{"formula": "Sc3PtAu2In3", "sg": "P31m", "case": "Cd substituting for Au, 1 in 6", "xc": "DFT-r2SCAN", "density of states within about 0.4 eV of the Fermi level [states/eV per atom]": 0.417}
{"formula": "KH2N", "sg": "P21212", "xc": "DFT-HSE06", "calculated widest gap near the Fermi level [eV]": 3.752, "calculated gap between filled and empty levels [eV]": 3.752}
{"formula": "GaInAuCa", "sg": "C2/m", "xc": "PET-OMAD-S (machine-learned potential)", "formation energy [eV/atom]": -0.60}
{"formula": "Sc2MgGe2 (101) surface", "sg": "P4/mbm", "case": "12.0 Å thick layer", "xc": "DFT-r2SCAN", "mean distance to the nearest neighbour [Å]": 2.644, "distance between the film's outermost nuclei [Å]": 11.09, "shortest distance between two atoms [Å]": 2.464}
{"formula": "Pd6Fe2V (001) surface", "sg": "Fmmm", "case": "11.5 Å thick layer", "xc": "PBEsol+DMFT", "largest lasting moment of a d shell in the paramagnet [μB]": 2.846, "largest instantaneous moment of a d shell [μB]": 2.970}
{"formula": "BeO (beryllium monoxide)", "sg": "P42/mnm", "case": "point defect Si_Be, on 1 of 16 sublattice sites", "xc": "DFT-HSE06", "calculated widest gap near the Fermi level [eV]": 4.469, "calculated gap between filled and empty levels [eV]": 4.469, "expt.": "undoped BeO (wurtzite, P63mc): band gap = 10.6 eV"}
{"formula": "Co6MoTi", "sg": "Pmm2", "xc": "DFT-r2SCAN", "remark": "doubtful", "lattice constant a [Å]": 4.153, "lattice constant b [Å]": 4.919, "lattice constant c [Å]": 4.592, "density [g/cm³]": 8.805, "mean distance to the nearest neighbour [Å]": 2.425, "mean distance from Mo to its 12 nearest neighbours [Å]": 2.577}
{"formula": "Ca4GeS5 (100) surface", "sg": "I4", "case": "8.9 Å thick layer", "xc": "PET-OMat-S (machine-learned potential)", "surface energy [J/m2]": 0.50}
{"formula": "Sc5Pt4Ga", "sg": "P4/mmm", "case": "(110) surface, 7.0 Å film", "xc": "DFT-HSE06", "calculated band gap [eV]": 0.00}
{"formula": "Al8Mo3", "sg": "C2/m", "case": "point defect Au_Mo (11-fold site), on 1 of 9 sublattice sites", "xc": "DFT-HSE06", "density of states within about 0.4 eV of the Fermi level [states/eV per atom]": 0.179}
{"formula": "Zn4Sc2YMg (10-10) surface", "sg": "R-3m", "case": "6.8 Å thick layer", "xc": "SG4", "remark": "doubtful: it includes the strain energy of another functional's geometry", "surface energy [J/m2]": 1.45}
{"formula": "Co4MoTi5", "sg": "P4/mmm", "case": "point defect V_Ti (q = 0) (site 2 of 3), cell size N_atoms = 40", "xc": "HISS", "density of states within about 0.4 eV of the Fermi level [states/eV per atom]": 0.547}
{"formula": "Al6Au3Co", "sg": "P3m1", "case": "point defect Cd_Au (next to 7 Al), on 1 of 12 sublattice sites", "xc": "HSE12s", "density of states within about 0.4 eV of the Fermi level [states/eV per atom]": 0.185}
{"formula": "ScAuOSe", "sg": "P21", "case": "neutral Sc vacancy (site 2 of 2), 32-atom cell, from the pure elements", "xc": "DFT-PBEsol", "formation energy [eV]": 6.36}
{"formula": "NbMnZn2O6", "sg": "P1", "xc": "MACE-MPA-0 (machine-learned potential)", "bulk modulus [GPa]": 127}
{"formula": "In3Te", "sg": "Pnma", "xc": "DFT (LDA)", "density of states within about 0.4 eV of the Fermi level [states/eV per atom]": 0.371}
{"formula": "L12 Ir3U (111) surface", "case": "6.9 Å thick layer", "xc": "HSEsol", "remark": "doubtful: it includes the strain energy of another functional's geometry", "surface energy [J/m2]": 2.68}
{"formula": "RhTa5 (010) surface", "sg": "Cmmm", "case": "6.8 Å thick layer", "xc": "MS-PBEl", "calculated band gap [eV]": 0.00}
{"formula": "TiCsSeS2 (110) surface", "sg": "P-1", "case": "10.3 Å thick layer", "xc": "DFT-HSE06", "calculated smallest direct gap [eV]": 1.087}
{"formula": "InAg3Mg2", "sg": "P-3m1", "xc": "PET-OMAD-S (machine-learned potential)", "shear modulus (Hill average) [GPa]": 22.46, "Young's modulus (Hill average) [GPa]": 61.10, "elastic constant C11 [GPa]": 126.0, "elastic constant C12 [GPa]": 53.19, "elastic constant C13 [GPa]": 39.93, "elastic constant C33 [GPa]": 137.8}
{"formula": "NiPd2Sb6 (10-10) surface", "sg": "P-31m", "case": "5.7 Å thick layer", "xc": "DFT-PBEsol", "surface energy [J/m2]": 0.78}
{"formula": "Co5Mn (110) surface", "sg": "P4/mmm", "case": "5.2 Å thick layer", "xc": "DFT-HSE06", "remark": "doubtful: it includes the strain energy of another functional's geometry", "surface energy [J/m2]": 1.11}
{"formula": "InZn3Ag3 (0001) surface", "sg": "P63/m", "case": "11.6 Å thick layer", "xc": "MACE-MPA-0 (machine-learned potential)", "surface energy [J/m2]": 0.60}
{"formula": "AlPtCoTi", "sg": "I-4m2", "xc": "DFT-r2SCAN", "lattice constant a [Å]": 3.928, "lattice constant c [Å]": 7.030}
{"formula": "Zr2N", "sg": "P-3m1", "xc": "PET-OMAD-S (machine-learned potential)", "bulk modulus [GPa]": 142}
{"formula": "Y6AsSb5", "sg": "C2/m", "case": "(010) surface, 19.3 Å film", "xc": "DFT-HSE06", "calculated band gap [eV]": 0.00}
{"formula": "ZnCd5S6", "sg": "P31m", "case": "point defect Br_S (site 1 of 3), on 1 of 18 sublattice sites", "xc": "DFT-r2SCAN", "lattice constant a [Å]": 7.155, "lattice constant c [Å]": 6.762, "mean distance from the doped site to its 4 nearest neighbours [Å]": 2.856, "change in volume per atom [%]": 2.317}
{"formula": "Sn2CoY6", "sg": "P31m", "case": "point defect V_Sn (q = 0), cell size N_atoms = 27", "xc": "DFT (LDA)", "density of states within about 0.4 eV of the Fermi level [states/eV per atom]": 1.278}
{"formula": "InIrO4", "sg": "I41md", "case": "point defect V_In (q = 0), cell size N_atoms = 24", "xc": "vdW-DF-cx", "density of states within about 0.4 eV of the Fermi level [states/eV per atom]": 0.609}
{"formula": "HgCd2Se2Te", "sg": "P3m1", "xc": "PET-OMAD-S (machine-learned potential)", "lowest optical phonon at the zone centre (negative if imaginary) [cm⁻¹]": 19.58}
{"formula": "La5Si2Te", "sg": "Fmmm", "case": "point defect V_La (q = 0) (3-fold site), 32 atoms per supercell, pure elements as reference", "xc": "PET-OMat-S (machine-learned potential)", "formation energy [eV]": 1.27}
{"formula": "B2PSb", "sg": "R3m", "xc": "DFT-r2SCAN", "lattice constant a [Å]": 3.475, "lattice constant c [Å]": 34.05}